Computed values

CaO10SrTi4 (P1), -1% (100) biaxial strain / r2SCAN / V/N 13 Å³ per atom
Cu5Li4 (I4/mmm) / PBEsol / V/N 12 Å³ per atom
O2Sn (Fd-3m) / rSCAN / V/N 15 Å³ per atom; vs experiment: O2Sn (P42/mnm): volume 11.92 Å³/atom (diffraction)
GaO6V2 (C2/m) / PBEsol / V/N 10 Å³ per atom